With DFT (PBEsol), we obtain for a film with its surfaces parallel to the (100) planes of InPtRhSc (≈11 Å thick, In → Sn substitution at the outermost In sites) a work function Φ of 4.03 eV. Calculations on CdMg2Se5Zn2 (Imm2) with mBEEF yield a computed maximum gap around the Fermi energy of 2.212 eV and a computed ε(lowest unoccupied) − ε(highest occupied) of 2.212 eV. With DFT (r2SCAN), we obtain for the (100) surface of Mg2Cd3Te5 (I-4m2) (4.6 Å film) a computed Eg (direct) of 2.618 eV. Experimentally, Cd0.6Mg0.4Te (alloy, F-43m) has a band gap of 2.35 eV (film, 5 K). With DFT-LDA, we obtain for a neutral Al vacancy (11-fold site) in HfCoAl5 (P4/mmm) (28-atom cell) a mean density of states in a window of roughly ±0.4 eV centred on EF of 0.344 states/eV per atom. With PET-MAD-S 1.6 (machine-learned potential), we obtain for a BiFrZn(11-20) slab (P-6m2) (slab thickness = 11.7 Å) a surface formation energy of 0.30 J m⁻². Calculations on BaO8Rh4 (R3m) with DFT (r2SCAN) yield a length of lattice vector a of 6.126 Å and a c-axis lattice parameter of 36.60 Å. With DFT (PBEsol), we obtain for the (100) surface of UOS (P4/nmm) (5.6 Å film) a surface formation energy of 1.13 J m⁻². Calculations on a CoHfRuSc(110) slab (F-43m) (slab thickness = 4.4 Å) with DFT (r2SCAN) yield a work function Φ of 3.94 eV. Calculations on a neutral P vacancy in LaCrP2O8 (P-3) (36-atom cell, from the pure elements) with DFT (r2SCAN) (remark: doubtful: two programs disagree under PBEsol) yield a defect formation enthalpy ΔHf of 11.46 eV. With hybrid DFT (HSE06), we obtain for a BiCl6CsMn(11-20) slab (P312) (slab thickness = 3.4 Å) an electron affinity of 3.65 eV. Calculations on an As4Cd2GeSn(100) slab (I-42m) (slab thickness = 11.8 Å) with PET-OMat-S (machine-learned potential) yield a surface formation energy of 0.52 J m⁻². With TASK, we obtain for an ordered Ge0.25Si0.75(110) slab (I-42d) (7.8 Å slab, dangling bonds saturated with H) a valence band maximum below the vacuum level of 4.75 eV. Calculations on the (100) surface of Sr3Al2SnGe (Imm2) (4.3 Å film) with DFT (PBEsol) yield a surface formation energy of 0.83 J m⁻². With TM, we obtain for Heusler HfNi2Sn (remark: doubtful: it includes the strain energy of another functional's geometry) a heat of formation of -0.59 eV atom⁻¹. Calculations on a PdYZn(10-10) slab (P-62m) (slab thickness = 6.2 Å) with DFT (r2SCAN) yield a work function Φ of 3.21 eV. With DFT (r2SCAN), we obtain for CInZr3 (C2/m) a length of lattice vector a of 10.80 Å, a b of 4.734 Å, a c-axis lattice parameter of 8.243 Å, a volumetric mass density of 6.904 g/cc, an average nearest-neighbour interatomic distance of 2.397 Å and a β angle of the conventional unit cell of 113.9 deg.